{"formula": "SbAsP2", "sg": "P1, no. 1", "case": "[010], [100] shear strain component = +2.25%", "xc": "MACE-MPA-0+D3(BJ) (machine-learned potential)", "remark": "without LO-TO splitting", "highest-frequency Γ mode without LO–TO splitting [cm⁻¹]": 275}
{"formula": "AgCuS", "sg": "Cmcm", "case": "+1.5% biaxial strain in the (100) plane", "xc": "PBEsol", "mean atomic volume [Å3/atom]": 17.8, "experiment": "unstrained AgCuS (Cmcm): volume 18.00 Å³/atom (diffraction)"}
{"formula": "HfTe2", "case": "sheet, +3% biaxial strain in its plane", "xc": "PBE", "ionization potential [eV]": 4.80}
{"formula": "CsReS4", "sg": "I41/amd, no. 141", "xc": "PBE", "calculated VBM–CBM gap [eV]": 1.20}
{"formula": "BaSrTi2O6", "sg": "P4/mmm", "case": "+1.2% biaxial strain in the (110) plane", "xc": "LDA", "remark": "doubtful", "hole effective mass (harmonic mean over directions) [m₀]": 1.126}
{"formula": "InOBr", "sg": "Pmmn", "case": "+4.5% uniaxial strain along [010]", "xc": "PET-OMat-S+D3(BJ) (machine-learned potential)", "mean atomic volume [Å3/atom]": 21.9}
{"formula": "Mg3SeTe2", "sg": "P3m1, no. 156", "xc": "PBE", "remark": "without LO-TO splitting", "highest-frequency Γ mode without LO–TO splitting [cm⁻¹]": 293}
{"formula": "Ta4NbCr3C4", "sg": "Pm", "case": "+1.8% shear strain between [001] and [010]", "xc": "PBEsol", "density of electronic states g(E) within roughly 0.4 eV on either side of the Fermi level [states/eV per atom]": 0.547, "strain energy per atom [meV per atom]": 2.098, "shear stress [GPa]": 3.068}
{"formula": "BaSrTbTaO6", "sg": "F-43m", "xc": "SevenNet-l3i5 (machine-learned potential)", "mean atomic volume [Å3/atom]": 15.4}
{"formula": "W3MoGe3Si5", "sg": "Cm, no. 8", "case": "uniaxial strain ε = +0.8% along [001]", "xc": "PBE", "mean atomic volume [Å3/atom]": 14.4}
{"formula": "cubic SrTiO3", "sg": "Pm-3m", "case": "-0.75% biaxial strain in the (111) plane", "xc": "PET-OMAD-S (machine-learned potential)", "strain energy per atom [meV per atom]": 1.476, "half-trace of the in-plane stress tensor (compression negative) [GPa]": -2.730}
{"formula": "Cd3MnSe4", "sg": "Pmm2, no. 25", "xc": "r2SCAN", "mean atomic volume [Å3/atom]": 27.9}
{"formula": "PbMgSeTe", "sg": "P3m1, no. 156", "xc": "PET-OMat-S (machine-learned potential)", "modulus of rigidity (Hill average) [GPa]": 2.49, "Hill-averaged Young's modulus [GPa]": 7.27, "elastic stiffness constant C11 [GPa]": 38.52, "elastic stiffness constant C12 [GPa]": 27.57, "elastic stiffness constant C13 [GPa]": 29.36, "elastic stiffness constant C33 [GPa]": 36.37}
{"formula": "Fe2SeTe", "sg": "C222, no. 21", "xc": "r2SCAN", "density of electronic states g(E) within roughly 0.4 eV on either side of the Fermi level [states/eV per atom]": 0.669, "largest local spin magnetic moment μ_spin [Bohr magnetons]": 2.952}
{"formula": "ReO3-type WO3", "xc": "PBEsol", "ΔE (vs. P21/c phase) [meV per atom]": 20.96}
{"formula": "K2SeO", "sg": "P63mc", "case": "+1.6% uniaxial strain along [0001], other dimensions held", "xc": "PBE0@PBE", "calculated VBM–CBM gap [eV]": 2.91}